Computed values

Al5InN6 (space group P31m) / optB88-vdW / theoretical direct gap E_g,dir 3.194 eV
Gd5Ni9As4P3 (space group P-6) / PBE+U / unit-cell parameter a 9.773 Å / unit-cell edge length c 4.051 Å
hafnium disulphide (HfS2) (space group Pa-3) / GW (G0W0@PBE) / theoretical direct gap E_g,dir 1.337 eV
Ti4CN3 (space group Pmmm), -3% biaxial strain in the (010) plane / DFT-LDA / longest C bond length in the first coordination shell 2.125 Å / strain perpendicular to the (010) plane 1.495 %
TiSi2O6 (space group C222), +1.5% biaxial strain in the (001) plane, other dimensions held / GGA-PBEsol / harmonic average of the effective mass of holes over crystal directions 2.270 mₑ / total energy per atom referenced to zero strain 4.538 meV atom⁻¹ / average in-plane normal stress (+ tensile, − compressive) 3.351 GPa
Si3GeP4SeO (space group P1) / MACE-MPA-0 (machine-learned potential) (remark: without LO-TO splitting) / highest optical phonon frequency at Γ 807 1/cm
Y4GaN5 (space group R3m) / GGA-PBEsol (remark: doubtful) / harmonic average of the effective mass of holes over crystal directions 5.585 mₑ
PtNiAlAs (space group Pmn2_1) / MACE-MPA-0 (machine-learned potential) / ΔE_f -0.5 eV per atom
Co3Ag (space group Pmmm), +1.5% biaxial strain in the (001) plane / GGA-PBEsol / unit-cell parameter a 2.637 Å / b 3.513 Å / unit-cell edge length c 5.284 Å / ρ 9.658 g/cm^3 / mean distance to the closest neighbouring atom 2.409 Å / shortest Ag–neighbor distance in the first coordination shell 2.637 Å
wolframite nickel(II) tungstate, spins alternating (100) planes / SCAN / largest local magnetic moment (spin contribution) 1.659 Bohr magnetons; vs expt.: NiWO4 (P2/c): ordered moment 2.25 μB (for Ni, by neutron diffraction, on a single crystal)
Ti2SiGe (space group P2_1/m), +1% biaxial strain in the (001) plane / GGA-PBEsol / unit-cell parameter a 5.072 Å / b 3.669 Å / unit-cell edge length c 13.30 Å / ρ 5.362 g/cm^3 / mean distance to the closest neighbouring atom 2.516 Å / shortest Si–neighbor distance in the first coordination shell 2.408 Å
SrAlGe (space group P-6m2) / GGA-PBEsol (remark: without LO-TO splitting) / highest optical phonon frequency at Γ 356 1/cm
Cu2HfVO4 (space group P4/mmm), at 16 GPa / revPBE / density of states within about 0.2 eV of the Fermi energy 0.308 states/eV per atom / spin polarisation of the electronic states near the Fermi level 31.30 % / largest local magnetic moment (spin contribution) 1.990 Bohr magnetons
Sn3ZnS4 (space group P3m1) / PW91 (remark: doubtful: it relaxed to a cell whose proportions differ from the given one's by over 8%) / effective mass of electrons 0.77 mₑ
SrCaTi2O6 (space group P4mm), on the lattice of SrPbTi2O6 / HSE03 / theoretical direct gap E_g,dir 3.711 eV
YAlPAs (space group Pmm2) / PET-OMat-S (machine-learned potential) (remark: without LO-TO splitting) / highest optical phonon frequency at Γ 348 1/cm
LiNbF3 (space group P63/mmc) / PET-OMat-S (machine-learned potential) / atomic volume 19 Å^3/atom
HgCd2S2Se (space group P3m1) / DFT-LDA / elastic stiffness coefficient c44 11.28 GPa / isotropic Poisson ratio (VRH) 0.400 / longitudinal sound velocity v_l (polycrystalline) 3.684 km/s / transverse wave speed c_T in a polycrystalline solid 1.505 km/s / Debye temperature Θ_D from the average sound velocity 172.7 K
Sr2YSbO6 (space group I4/m) / GGA-PBE (remark: doubtful) / harmonic average of the effective mass of holes over crystal directions 2.453 mₑ
orthorhombic silicon disulfide (space group Ibam) / PBE+D3 / harmonic average of the effective mass of holes over crystal directions 1.566 mₑ
Li2InHg (space group Fm-3m), at 2 GPa / DFT-LDA / isotropic Poisson ratio (VRH) 0.259 / longitudinal sound velocity v_l (polycrystalline) 3.595 km/s / transverse wave speed c_T in a polycrystalline solid 2.049 km/s / Debye temperature Θ_D from the average sound velocity 270.3 K
WMoCo6 (space group P-6m2), +1% biaxial strain in the (0001) plane, other dimensions held / GGA-PBEsol / mean distance to the closest neighbouring atom 2.487 Å / shortest W–neighbor distance in the first coordination shell 2.529 Å / longest W bond length in the first coordination shell 2.551 Å
Rb3NaMg4F12 (space group Im-3m), +2.25% biaxial strain in the (111) plane, other dimensions held / GGA-PBE / total energy per atom referenced to zero strain 5.998 meV atom⁻¹ / average in-plane normal stress (+ tensile, − compressive) 3.267 GPa
InAl2N3 (space group Cm), +0.8% biaxial strain in the (100) plane / GGA-PBE / unit-cell parameter a 12.00 Å / b 3.280 Å / unit-cell edge length c 7.807 Å / ρ 4.712 g/cm^3 / mean distance to the closest neighbouring atom 1.949 Å / shortest Al–neighbor distance in the first coordination shell 1.862 Å
YAlN2 (space group R-3m) / rev-vdW-DF2 (remark: without LO-TO splitting) / highest optical phonon frequency at Γ 621 1/cm
Sb4S2TeSeI4 (space group Pm) / GGA-PBEsol / theoretical band gap E_g 1.0 eV
magnesia (MgO) / r2SCAN meta-GGA / theoretical direct gap E_g,dir 5.729 eV; vs expt.: band gap 7.8 eV (magnesia)
AgInSn2 (space group P-6m2), -3% uniaxial strain along [11-20], other dimensions held / DFT-LDA (remark: doubtful) / density of states within about 0.2 eV of the Fermi energy 0.408 states/eV per atom / total energy per atom referenced to zero strain 5.046 meV atom⁻¹
PbCdSeTe (space group R3m) / AM05 (remark: without LO-TO splitting) / highest optical phonon frequency at Γ 128 1/cm
KLaHfTiO6 (space group F-43m), at 9 GPa / r2SCAN meta-GGA / atomic volume 12 Å^3/atom
Ti2WN3 (space group I4/mmm) / PET-OMAD-S (machine-learned potential) / compression modulus 302 GPa
Rb2Pd3Se4 (space group Fddd) / GGA-PBE (remark: doubtful: it includes the strain energy of another functional's geometry) / ΔE_f -0.7 eV per atom